First-principles data

formula, space group, system, measured, method, result
SrAl2Si2(10-11) surface, "P-3m1, #164", 6.5 Å thick, -, PBE, ionization potential (IP) 4.1 eV
cubic perovskite STO, -, "bismuth substitutional on strontium, site fraction 1/8", "undoped SrTiO3 (perovskite, Pm-3m): band gap 3.25 eV (ellipsometry)", PBE, calculated widest band gap in the vicinity of the Fermi level 2.033 eV; calculated gap between the highest occupied and lowest unoccupied levels 0.000 eV